Computed values

According to strained cells' levels (r2SCAN, without spin-orbit coupling), Mg2CdSe3 (Cc) has a deformation potential constant E_1 for electrons of 3.1 eV.
According to DFT (PBEsol), Y3Sn (Pm-3m) has a V/N of 26.9 Å^3/atom.
At the r2SCAN meta-GGA level, Ca3Al2Sb4 (Pnnm) shows a V/N of 29.4 Å^3/atom.
According to r2SCANh, TmAgS2 (I41md) has an optical permittivity ε_opt of 6.42, a frequency of the lowest-lying optic mode at the zone centre of 17 cm⁻¹ and a maximum zone-center phonon frequency with LO-TO splitting of 326 cm⁻¹.
As measured, AgAlS2 (chalcopyrite, I-42d) has a band gap of 3.13 eV. According to HSE06 hybrid DFT, AgAlS2 (P3m1) has a calculated direct band gap of 2.94 eV.
At the r2SCAN meta-GGA level, Al2SbP (I-42d) (remark: without LO-TO splitting) shows a highest Γ-point phonon frequency of 417 cm⁻¹.
At the r2SCAN meta-GGA level, the (100) surface of Tm3GaN (Pm-3m) shows a specific surface energy of 1.22 J m-2.
According to r2SCAN meta-GGA, Sc5Ge2Se2 (Cmce) has a bulk modulus B of 82 GPa.
At the r2SCAN meta-GGA level, TiGaAl2 (I4/mmm) shows a formation energy of -0.44 eV per atom.
At the r2SCAN's bands fitted to HSE06's (with spin-orbit coupling) level, Ag3VO4 (silver orthovanadate) (C2/c) shows an E_g used (HSE06+SOC) of 2.03 eV.
At the r2SCAN meta-GGA level, wurtz-stannite Li2CdSnS4 shows a largest squared coupling factor of the longitudinal thickness mode of 2.4 %, a maximum longitudinal piezoelectric strain coefficient of 7.8 pC/N, a piezoelectric coefficient e_33 along the direction of its maximum of 0.35 C/m2, a maximum effective transverse piezoelectric coefficient e31,f of 0.34 C/m2, a g_33,max of 106.0 mV m/N and a maximum energy harvesting figure of merit e31,f²/ε of 1.6 GPa.
At the ensemble Monte Carlo (on r2SCAN's valleys corrected by HSE06) level, γ-magnesium orthogermanate shows a percentage fall in electron velocity from its maximum on doubling the field of 24 %, a maximum of the electron velocity–field curve of 2.38 10⁷ cm/s, an E-field to attain 90% of max. electron velocity of 540 kV/cm, a Monte Carlo electron mobility along the field of 290 cm2/V·s, an electron peak-velocity field of 780 kV/cm and an average energy per electron in an electric field of 300 kV/cm of 0.088 eV.
According to PET-MAD, anharmonic (SCPH), static frequency at 300 K, on a structure that the potential relaxed and DFT didn't, Ti4Rh7Si6 (Im-3m) (temperature: 300) has a lowest static optical phonon frequency at Γ (SCPH, ML potential, 300 K) of 54 cm⁻¹.
At the r2SCAN meta-GGA level, Ta2CN (P4/mmm) shows a mass per unit volume of 14.84 g/cc, a ΔE vs. competing phases of 177 meV atom⁻¹, a cohesive energy (E_coh) of 7.89 eV per atom and a N(E_F) of 0.36 per eV per atom.
According to Meep, on r2SCAN with the gap of HSE06, alpha-tungstic oxide (P4/nmm) has a wire-grid polarizer extinction ratio at 365 nm of 6.9 dB and a WGP transmission T (λ = 365 nm) of 83 %.
At the r2SCAN meta-GGA level, K2AgNbS4 (Fddd) shows an electronic dielectric permittivity ε_el (r2SCAN meta-GGA) of 4.06.
At the HSE06, with r2SCAN's spin-orbit correction level, SnIrTe (P21/c) shows a calculated absorber energy bandgap (E_g) in the photodiode of 0.43 eV.
At the r2SCAN with the gap of HSEsol, with independent particles level, Ga2GeSe (I-42d) (gap: own, wavelength: 1550, height: 310) shows a n_max at 1550 nm of 3.51.
As measured, CaWO4 (I41/a) has a highest zone-centre phonon of 910 cm⁻¹ (spontaneous Raman). According to r2SCAN meta-GGA, scheelite calcium tungsten oxide has an ω_max(Γ) without LO-TO splitting of 925 cm⁻¹, a position of the strongest Raman peak between 120 and 400 cm⁻¹ of 333 cm⁻¹, an absolute Raman efficiency of the dominant line in the 120–400 cm⁻¹ window of 133.8 10⁻⁹ per cm and steradian, an integrated intensity of the strongest Raman peak between 120 and 400 cm⁻¹ relative to the whole spectrum of 15 % and a total Raman scattering efficiency in the 120–400 cm⁻¹ range (excluding LO modes) of 298.4 10⁻⁹ per cm and steradian.
According to DFT (PBEsol), LiY6Ni2 (Immm) has a mass per unit volume of 4.99 g/cc, a ΔE vs. competing phases of 27 meV atom⁻¹ and a N(E_F) of 1.29 per eV per atom.
At the r2SCAN, static, by perturbation theory level, Al7BN8 (Cm) shows a maximum static nonlinear optical coefficient d over all directions for parallel polarisations of 3.30 pm/V and a powder d_eff in the static limit of 1.39 pm/V.
At the Meep, on r2SCAN+U with the gap of HSE06 level, rocksalt nickel monoxide shows a wire-grid polarizer extinction ratio at 193 nm of 15.6 dB and a WGP transmission T (λ = 193 nm) of 26 %.
At the Boltzmann equation in the hybrid HSE06 level, NaGdCu2F8 (I422) (remark: without scattering by spins) shows a lattice thermal conductivity anisotropy κ_max/κ_min at 300 K (HSE06) of 1.31, a smallest principal value of the lattice thermal conductivity tensor at 300 K (HSE06) of 1.63 W/m-K and an average κ_L at 300 K (HSE06, BTE) of 1.80 W/m-K.
At the r2SCAN's bands fitted to HSE06's (with spin-orbit coupling) level, BiScSe3 (P21/m) shows an E_g used (HSE06+SOC) of 0.84 eV.
At the r2SCAN+D4 level, AlGeTe3 (P-31m) shows a mass per unit volume of 5.32 g/cc and a ΔE vs. competing phases of -1 meV atom⁻¹.
According to Boltzmann equation in r2SCAN, with Hf's mass set to 91.2, Hf3Ni3Sb4 (I-43d) (temperature: 300, mass of: Hf, mass: 91.2) has an average lattice thermal conductivity at 300 K (BTE, r2SCAN) with the atomic mass of one element changed of 3.67 W/m-K, a r2SCAN Boltzmann-transport lattice thermal conductivity κ_l along the best-conducting direction at 300 K after mass substitution on one element of 3.67 W/m-K, a κ_lat along the lowest-conductivity axis (T = 300 K, BTE, r²SCAN, mass of one atomic species changed) of 3.67 W/m-K, a lattice thermal conductivity anisotropy κ_max/κ_min at 300 K with one element's mass changed (BTE, r2SCAN) of 1.00, an orientationally averaged lattice thermal conductivity κ_l at 300 K with monoisotopic elements and mass substitution on one species (Peierls–Boltzmann equation, r2SCAN) of 3.86 W/m-K and a mean relative phonon linewidth at 300 K (BTE, r2SCAN, one element's mass changed) of 0.84 %.
According to r2SCAN+U, Sr12Mn6O23 (P-1) (remark: without scattering by spins) has a lattice thermal conductivity along the a axis at 300 K from the Boltzmann transport equation with r2SCAN+U of 6.39 W/m-K, a b-axis κ_L at 300 K from the phonon BTE with r2SCAN+U of 5.78 W/m-K, a phonon thermal conductivity in the c direction at 300 K from the BTE with r2SCAN+U force constants of 5.65 W/m-K, a largest eigenvalue of κ_lat (r2SCAN+U, phonon BTE, T = 300 K) of 6.60 W/m-K and a κ_l,avg (300 K, isotopically pure, BTE, r²SCAN+U) of 5.85 W/m-K.
According to r2SCAN meta-GGA, Na2ZnSiO4 (Pc) (remark: without LO-TO splitting) has a highest Γ-point phonon frequency of 959 cm⁻¹.
At the HSE06 hybrid DFT level, Ga2GeTe (I-42d) shows an electron Fermi-surface complexity factor calculated with the HSE06 hybrid functional of 0.9, a HSE06 electron effective mass along the lightest direction of 0.07 m0, a HSE06 conduction-band effective mass in the heavy-mass direction of 0.07 m0, a smallest HSE06 direct gap between the first and second conduction bands near the band edge of 0.01 eV, an assured electron complexity factor (HSE06) of 0.9 and an assured m*_DOS,e (HSE06) of 0.06 m0.
At the r2SCAN meta-GGA level, HfWSi (Pnma) shows a bulk modulus B of 211 GPa.
According to Eliashberg theory (on r2SCAN's linear response, with PBEsol's spin-orbit correction), WSi (P4/nmm) has a Sommerfeld coefficient γ (r2SCAN, SOC-corrected where applicable) of 0.88 mJ/(mol K²), an anisotropic Eliashberg T_c (r2SCAN, with any spin-orbit correction) of 0.0 K, a λ_ep of 0.15, a superconducting T_c within the isotropic approximation to Eliashberg theory of 0.0 K, a λ × mean-squared phonon energy from r2SCAN (SOC correction included, if any) of 117 meV² and a logarithmic average phonon frequency ω_log in r2SCAN, including any spin-orbit correction of 22.8 meV.
According to r2SCAN+rVV10, YO (yttrium monoxide) (R-3m) has a formation energy of -3.18 eV per atom.